perovskite-type GdRh₃B | DFT (PBEsol) | volume 14 Å³ per atom [lab value: volume = 14.64 Å³/atom (diffraction)]
α-quartz GeO2 (space group P3221), +1% biaxial strain in the (10-10) plane | rigid-ion Morse (force field) | volume 17 Å³ per atom [lab value: unstrained GeO2 (P3121): volume = 13.54 Å³/atom (298 K, diffraction)]
Fe3Co3Ni2 (space group Pmmm) | optB88-vdW | volume 11 Å³ per atom
LaYAl2O6 (space group R32) | DFT (PBEsol) | volume 10 Å³ per atom